First-principles data

- rock-salt PbTe (space group Fm-3m): GGA-PBEsol longitudinal acoustic velocity (polycrystalline average) 3.128 km s⁻¹, polycrystalline transverse sound velocity 1.809 km s⁻¹, θ_D from elastic constants 185.8 K [experiment: longitudinal speed of sound 2910 m/s (300 K, ultrasonic pulse-echo), transverse speed of sound 1610 m/s (rock-salt, ultrasonic), Debye temperature 135.9 K (diffraction, average of cation and anion sublattice values from atomic displacements, laboratory powder XRD)]
- diamond-cubic germanium (space group Fd-3m, cubic), 1.5 GPa: PET-OMAD-S (machine-learned potential) longitudinal acoustic velocity (polycrystalline average) 4.791 km s⁻¹, polycrystalline transverse sound velocity 2.711 km s⁻¹, θ_D from elastic constants 318.8 K [experiment: Ge (Fd-3m) at ambient pressure: longitudinal speed of sound 5.41 km/s, transverse speed of sound 3.1 km/s (293 K), Debye temperature 374 K]
- L12 Pt₃Sn (space group Pm-3m, cubic), 9 GPa: PET-OMAD-S (machine-learned potential) longitudinal acoustic velocity (polycrystalline average) 4.321 km s⁻¹, polycrystalline transverse sound velocity 2.010 km s⁻¹, θ_D from elastic constants 271.0 K
- ordered Zn₀.₂₅Cd₀.₇₅Se (space group Cm, monoclinic): GGA-PBEsol longitudinal acoustic velocity (polycrystalline average) 3.710 km s⁻¹, polycrystalline transverse sound velocity 1.742 km s⁻¹, θ_D from elastic constants 195.4 K
- fluorite-type ScH2 (space group Fm-3m): PET-OMat-S (machine-learned potential) longitudinal acoustic velocity (polycrystalline average) 7.430 km s⁻¹, polycrystalline transverse sound velocity 4.095 km s⁻¹, θ_D from elastic constants 650.5 K
- palladium (Pd) (space group Fm-3m, cubic): MACE-MPA-0 (machine-learned potential) longitudinal acoustic velocity (polycrystalline average) 4.214 km s⁻¹, polycrystalline transverse sound velocity 2.016 km s⁻¹, θ_D from elastic constants 270.6 K [experiment: longitudinal speed of sound 4.68 km/s (polycrystal), transverse speed of sound 1900 m/s (fcc), Debye temperature 275 K (fcc, 298 K, calorimetric)]
- lithium zirconium nitride (Li₂ZrN₂) (space group P-3m1, trigonal), -0.8% isotropic strain within the (0001) plane: GGA-PBEsol longitudinal acoustic velocity (polycrystalline average) 8.280 km s⁻¹, polycrystalline transverse sound velocity 5.215 km s⁻¹, θ_D from elastic constants 797.1 K
- ordered Rb₀.₂₅Na₀.₇₅Br (space group Pm-3m, cubic): GGA-PBEsol longitudinal acoustic velocity (polycrystalline average) 3.151 km s⁻¹, polycrystalline transverse sound velocity 1.746 km s⁻¹, θ_D from elastic constants 185.0 K
- WV₂ intermetallic (space group Fd-3m, cubic): PET-MAD-S 1.6 (machine-learned potential) longitudinal acoustic velocity (polycrystalline average) 5.235 km s⁻¹, polycrystalline transverse sound velocity 2.640 km s⁻¹, θ_D from elastic constants 365.8 K
- ordered LiZnAs₀.₇₅P₀.₂₅ (space group P-43m, cubic): GGA-PBEsol longitudinal acoustic velocity (polycrystalline average) 5.226 km s⁻¹, polycrystalline transverse sound velocity 3.190 km s⁻¹, θ_D from elastic constants 411.9 K
- CuAu-ordered Ga₀.₅Al₀.₅N (space group P-4m2, tetragonal), +0.8% isotropic strain within the (001) plane: GGA-PBEsol longitudinal acoustic velocity (polycrystalline average) 8.461 km s⁻¹, polycrystalline transverse sound velocity 4.855 km s⁻¹, θ_D from elastic constants 722.0 K
- A15 trimolybdenum silicide (space group Pm-3n, cubic): PET-OMAD-S (machine-learned potential) longitudinal acoustic velocity (polycrystalline average) 6.860 km s⁻¹, polycrystalline transverse sound velocity 3.868 km s⁻¹, θ_D from elastic constants 527.2 K [experiment: Debye temperature 450 K]